{"formula": "cubic lithium antimonide(110) surface", "case": "9.2 Å film", "experiment": "Li3Sb (Fm-3m): smallest direct gap = 3.1 eV (film, optical)", "xc": "HSE06@PBE", "calculated direct band gap [eV]": 1.399}
{"formula": "In7PAs6", "sg": "No. 146", "case": "point defect Vac_{As}[0] (site 2 of 2), 28-atom cell, from the pure elements", "xc": "DFT (LDA)", "remark": "doubtful: it includes the strain energy of another functional's geometry", "formation energy E_f [eV]": 2.83}